{"compound": "r-BN", "space_group": "No. 160", "system": "uniaxial strain ∥ [11-20]: +2%", "method": "sX-LDA", "calculated band gap [eV]": 4.9, "lab value": "unstrained BN (3-layer polytype, R3m): optical gap 5.95 eV (8 K, micro-photoluminescence)"}
{"compound": "Mg2HgZn3Te6", "space_group": "No. 156", "method": "SevenNet-l3i5 (machine-learned potential)", "bulk modulus [GPa]": 37}
{"compound": "Zn2SnSeS3", "space_group": "No. 8", "method": "SG4", "hole mass (harmonic mean over directions) [m_e]": 0.363, "energy of mixing from Zn2SnSe4 and Zn2SnS4 in the I-42m structure [meV/atom]": 2.692}
{"compound": "MgZn5O6", "space_group": "P-3m1", "system": "+0.5% uniaxial strain along [0001]", "method": "PBEsol", "calculated smallest direct gap [eV]": 1.257}
{"compound": "MnSnS4", "space_group": "P2/m", "method": "rVV10", "remark": "without LO-TO splitting", "highest zone-center phonon [cm-1]": 319}
{"compound": "NbTiCN", "space_group": "No. 160", "method": "LDA", "volume [Å³/atom]": 10}
{"compound": "Ni5In", "space_group": "No. 189", "method": "r2SCAN", "density of states within about 0.2 eV of the Fermi level [states/eV per atom]": 1.184, "spin polarisation near the Fermi level [%]": -61.86, "largest spin moment on one atom [μB]": 0.603}
{"compound": "Ba2HFCl2", "space_group": "No. 115", "method": "r²SCAN+rVV10", "formation energy [eV/atom]": -2.8}
{"compound": "Fr6O2IBr", "space_group": "No. 187", "method": "r2SCAN", "density [g/cm³]": 6.198, "mean distance to the nearest neighbour [Å]": 3.129, "lattice constant a [Å]": 8.196, "lattice constant c [Å]": 7.263, "mean distance from I to its 12 nearest neighbours [Å]": 4.252, "mean distance from Br to its 12 nearest neighbours [Å]": 4.250}
{"compound": "TiFeIrIn", "space_group": "F-43m", "method": "r2SCAN", "lattice constant a [Å]": 6.179, "density [g/cm³]": 11.56, "mean distance to the nearest neighbour [Å]": 2.676, "mean distance from In to its 8 nearest neighbours [Å]": 2.676}
{"compound": "MgPt5", "space_group": "Cmmm", "method": "r2SCAN", "lowest optical phonon at the zone centre (negative if imaginary) [cm⁻¹]": 90.15}
{"compound": "Cu2CdGeSSe3", "space_group": "No. 8", "system": "1 GPa", "method": "r2SCAN", "lattice constant a [Å]": 8.018, "lattice constant b [Å]": 8.040, "lattice constant c [Å]": 6.725, "density [g/cm³]": 5.510, "mean distance to the nearest neighbour [Å]": 2.345, "shortest distance from S to its first shell of neighbours [Å]": 2.256}